First-principles data

Formula  Space group  Functional  Result  experiment
ordered Mg0.75Hg0.25Te  P-43m, no. 215  HSE06 hybrid DFT  computed Eg^dir 1.99 eV  -
scandium indium oxide (Sc2In4O9)  P-3c1, no. 165  r²SCANh  computed Eg^dir 4.06 eV; D_calc 6.23 g/cc; signed distance to the hull of all other phases (positive above) 40 meV/atom  -
Cu2CdSn3S8  R-3m  HSE06 hybrid DFT  computed Eg^dir 1.68 eV  -
CrNbO4 (chromium orthoniobate)  I4_1md, no. 109  r²SCAN+U  computed Eg^dir 2.30 eV  CrNbO4 (alloy, P42/mnm): band gap 2.39 eV (UV-vis diffuse reflectance)
potassium manganese telluride (K2MnTe2)  Ibam, no. 72  HSE06 hybrid DFT  computed Eg^dir 3.33 eV  -
Cd2Ge2AsP3  C2  HSE06 hybrid DFT  computed Eg^dir 1.35 eV; D_calc 4.82 g/cc; signed distance to the hull of all other phases (positive above) 4 meV/atom  -
manganese aluminum fluoride (MnAlF5)  Cmcm, no. 63  HSE06 hybrid DFT  computed Eg^dir 6.07 eV; D_calc 3.44 g/cc; signed distance to the hull of all other phases (positive above) 8 meV/atom  MnAlF5 (Ama2): density 3.52 g/cm³ (pycnometry)
Mg3BiSb  P3m1  HSE06 hybrid DFT  computed Eg^dir 0.97 eV; computed E_gap with SO coupling 0.00 eV; D_calc 4.98 g/cc; signed distance to the hull of all other phases (positive above) 8 meV/atom  -